First-principles data

SnHgCu2Te3Se (#8) by r2SCAN+rVV10 => formation energy from the elements -0.2 eV/atom
lead cobalt telluride Pb15CoTe24 (#1) by r2SCAN+rVV10 => calculated E_gap 0.5 eV
Mn-Fe-Ga compound MnFeGa (#62), (103) slab by DFT (r2SCAN) => vacuum work function 4.4 eV
Ba2CdB2O6 (#12) by hybrid DFT (HSE06) => calculated direct band gap 5.04 eV
ordered Rb0.5K1.5TeO3 (#147) by DFT (r2SCAN) => cell volume per atom 21 A^3/atom
barium hafnium oxide Ba2HfO4 (#139) by the study of doping limits (r2SCAN, against HSE06's band edges) => n-type doping limit (E_CBM − EF) -0.25 eV, p-type Fermi level limit above Ev 0.74 eV
Mg-Zr-Bi compound MgZrBi (#129) by DFT (r2SCAN) => cell volume per atom 24 A^3/atom
zinc-blende CdSe (F-43m) by hybrid DFT (HSE06) => calculated direct band gap 1.49 eV, calculated Eg (with SOC) 1.35 eV; vs expt.: band gap 1.7 eV (sphalerite, 300 K, direct)
GaZnPS (#25) by HSE06+D3 => magnetic moment per atom 0.0 Bohr magnetons per atom
calcium beryllium nitride Ca2BeN2 (#139) by DFT (r2SCAN) => calculated E_gap 1.5 eV
calcium zinc nitride CaZn2N2 (#164) by hybrid DFT (HSE06) => calculated E_gap 1.9 eV; vs expt.: band gap 1.8 eV (trigonal P-3m1, powder, 300 K, diffuse reflectance)
TcIn31Te16S32 (#1) by r2SCAN+rVV10 => shear elastic modulus 13 GPa, Young's modulus (Y) 32 GPa
lead ruthenium telluride Pb15RuTe24 (#1) by r2SCAN+rVV10 => bulk modulus B0 29 GPa
calcium gallium phosphide Ca3Ga2P4 (#15) by r2SCAN+rVV10 => calculated E_gap 1.3 eV
monoclinic Al2Lu4O9 by r2SCAN+U, at the ground state's structure => estimated energy of the trivalent cerium 5d state below the bottom of the conduction band 0.15 eV
W-Zn compound WZn3 (#221), (111) slab by DFT (r2SCAN) => vacuum work function 4.8 eV